## Cu<sub>2</sub>SrSiS<sub>4</sub> (space group I-42m), +3.6% biaxial strain parallel to (001), zero out-of-plane strain
r2SCAN+D3(BJ)-ATM results
strain energy E<sub>s</sub>: 27.02 meV/atom
half-trace of the in-plane stress tensor (compression negative): 5.638 GPa

## AlInY<sub>4</sub> (space group P-6m2)
HSE06 results
remark: without LO-TO splitting
highest Γ-point phonon frequency: 231 1/cm

## ThK<sub>2</sub>Cl<sub>4</sub>IBr (space group Cm)
PBEsol results
remark: doubtful
m<sub>e</sub>*: 6.59 m0

## ZnMgK<sub>2</sub>As<sub>2</sub> (space group P-4m2)
MS2 results
remark: doubtful
harmonic mean of the directional hole effective masses: 0.509 m0

## Ge<sub>13</sub>C (space group I-4m2)
r²SCAN results
lattice parameter along the a axis: 3.905 Å
c: 38.76 Å
ρ<sub>calc</sub>: 5.372 g/cm3
nearest-neighbor distance averaged over all atoms: 2.380 Å

## Ti4AlN2S (space group P-6m2)
HSE12s results
theoretical electronic band gap: 0.00 eV

## Ge3SnO6 (space group R-3)
v2-sregTM results
m<sub>e</sub>*: 0.68 m0

## NiEuGe<sub>3</sub> (space group I4mm)
HSE06 results
theoretical electronic band gap: 0.00 eV
measured: band gap = 0 eV (metallic, no gap)

## Cu2HgBrCl2I (space group P1), -0.8% biaxial strain in the (001) plane
PET-OMat-S (machine-learned potential) results
cell volume per atom: 28.4 A^3/atom

## AgIrTi<sub>4</sub> (space group P4/mmm), under 8 GPa
HSE06 results
theoretical electronic band gap: 0.00 eV

## wolframite-type indium orthovanadate, ε<sub>biax</sub> = -1.5% in the (100) plane
r²SCAN results
cell volume per atom: 10.8 A^3/atom
measured: unstrained InVO4 (Cmcm): volume = 13.53 Å³/atom (diffraction)

## W<sub>3</sub>S<sub>8</sub>O (space group Cmmm)
GFN1-xTB (tight binding) results
lowest Γ-point phonon frequency excluding acoustic modes (imaginary reported as negative): -513.6 1/cm